PBEsol run on NiAl in Amm2 finished: volume = 14 Å³/atom [experiment: NiAl (Pm-3m): volume 11.96 Å³/atom (diffraction)]
HSE06 run on wolframite-type TaInO4, -1% (001) biaxial strain finished: volume = 12 Å³/atom [experiment: unstrained TaInO4 (P2/c): volume 11.98 Å³/atom (diffraction)]
SOGGA run on MgCdO2 in R3m, at 4 GPa finished: volume = 13 Å³/atom
MACE-MPA-0+D3(BJ) (machine-learned potential) run on SiGe3O8 in P1 finished: volume = 17 Å³/atom
rMS-RPBEl run on Mo5W2Ta in I4/mmm finished: volume = 16 Å³/atom
PBEsol run on MgGeN2 in I-42d, at 3 GPa finished: volume = 12 Å³/atom
LDA run on WTiCAs in P6_3mc finished: volume = 13 Å³/atom
HSE06 run on AuIn2 in C2/c finished: volume = 22 Å³/atom [experiment: AuIn2 (Fm-3m): volume 22.91 Å³/atom (diffraction)]
rVV10 run on PoTeCl2 in C2/m finished: volume = 30 Å³/atom
PBEsol run on Cu3Ag2Ir in P2/m finished: volume = 14 Å³/atom
MACE-MPA-0 (machine-learned potential) run on Au2RbPSe4 in I222 finished: volume = 31 Å³/atom
r2SCAN+rVV10 run on Au4Fr4SeS3 in Imm2 finished: volume = 35 Å³/atom
OFR2 run on AlPd2Y in P6_3/mmc finished: volume = 18 Å³/atom
rigid-ion Morse (force field) run on ZrSr6O8 in Fm-3m finished: volume = 18 Å³/atom
LDA run on CuC2N3 in Cmcm finished: volume = 12 Å³/atom
LDA run on AlCu in Pmma finished: volume = 13 Å³/atom [experiment: AlCu (C2/m): volume 14.03 Å³/atom (diffraction)]
HSE06 run on NiHf6Ge2 in P-62m, ε_[0001] = +0.5%, uniaxial finished: volume = 19 Å³/atom
PBEsol run on Cd4SSeTe2 in R3m, +1% (0001) biaxial strain finished: volume = 30 Å³/atom
r2SCAN+SOC run on Ti3Zr in Cmcm finished: volume = 19 Å³/atom
PET-MAD-S 1.6 (machine-learned potential) run on Al4CuRu in R-3m finished: volume = 16 Å³/atom
PET-OMat-S (machine-learned potential) run on Mg2SnSiN4 in I-42m, at 8 GPa finished: volume = 12 Å³/atom
r²SCAN run on B7N5P2 in I-4m2 finished: volume = 7 Å³/atom
r²SCAN run on Zn2La3Si in P4/mmm finished: volume = 26 Å³/atom
PBEsol run on AlLiH2 in Cmcm finished: volume = 13 Å³/atom